formula & symmetry & system & theory & result & experiment \\
\hline
C22H24S2 & P-1 & pressure: 1 GPa & r2SCAN+D4 & calculated smallest direct gap 2.731 eV & - \\
ordered Mg0.4Zn0.6Se0.6Te0.4 & R3m & - & DFT-r2SCAN & calculated smallest direct gap 0.980 eV & - \\
Zn3Cd3SSe5 & P3m1 & - & MGGAC & calculated smallest direct gap 1.850 eV & - \\
ordered CdSe0.5S0.5 & Pmc2_1 & - & DFT-HSE06 & calculated smallest direct gap 1.814 eV; hole mass (harmonic mean over directions) 0.403 m_e; median energy of the optical transitions 6.466 eV & - \\
ZrMoWO8 & Cm & -1.5% uniaxial strain along [010] & evGW0@PBEsol & calculated smallest direct gap 4.993 eV & - \\
SbF3 & P6_3/mmc & - & DFT-r2SCAN & calculated smallest direct gap 4.698 eV & - \\
Ba2ZrGeO6 & P4/mmm & - & DFT-PBEsol & calculated smallest direct gap 3.228 eV & - \\
C7H6Cl4N2O2 & Cc & at 8 GPa & DSH & calculated smallest direct gap 5.013 eV & - \\
FeSi-type RuSi & P213 & +0.8% uniaxial strain along [110] & DFT-HSE06 & calculated smallest direct gap 0.863 eV; energy relative to the unstrained cell 0.868 meV/atom; uniaxial stress, positive in tension 2.684 GPa & unstrained RuSi (P213): band gap 0.26 eV (electrical transport) \\
Ca4ZnSe5 & R-3m & - & vdW-DF-cx & calculated smallest direct gap 2.122 eV & - \\
C14H12N2O4 & P-1 & - & N12 & calculated smallest direct gap 2.946 eV & - \\
ordered Mg0.5Zn0.5GaAlO4 & Imm2 & (001) plane strained biaxially by -1.5% & GW (G0W0@r2SCAN) & calculated smallest direct gap 6.233 eV; median energy of the optical transitions 14.30 eV & - \\
C10H6Cl2N2S2 & P-1 & pressure: 4 GPa & GW (G0W0@r2SCAN) & calculated smallest direct gap 3.861 eV & - \\
In2Al2Se3Te & Pm & - & DSH & calculated smallest direct gap 1.736 eV & - \\
Sn3HfS3Se5 & P3m1 & - & DFT (LDA) & calculated smallest direct gap 0.848 eV & - \\
C6H4F4Br2P2 & P-1 & pressure: 4.5 GPa & HSE06+D3 & calculated smallest direct gap 3.669 eV & - \\
HgTa2O6 & P42/mnm & -3% biaxial strain in the (001) plane & DFT (LDA) & calculated smallest direct gap 2.116 eV & - \\
RaSnH6 & R-3 & - & DFT-PBEsol & calculated smallest direct gap 2.441 eV & - \\
LaCdPO & R-3m & - & sX-LDA & calculated smallest direct gap 1.854 eV & - \\
LiAs3O8 & C2/m & +3% biaxial strain parallel to (001), zero out-of-plane strain & DFT-r2SCAN & calculated smallest direct gap 1.578 eV & - \\
Y4HfSi3O14 & R-3m & - & PBE0 & calculated smallest direct gap 6.980 eV & - \\
C8H7SbO2 & P2_1 & - & HSE06+D3(BJ) & calculated smallest direct gap 3.299 eV & - \\
Sc6SeTe8 & P3m1 & - & r2SCAN+rVV10 & calculated smallest direct gap 1.243 eV & - \\
MgLa2GeO6 & R-3 & -2% biaxial strain in the (0001) plane & TASK & calculated smallest direct gap 5.939 eV & - \\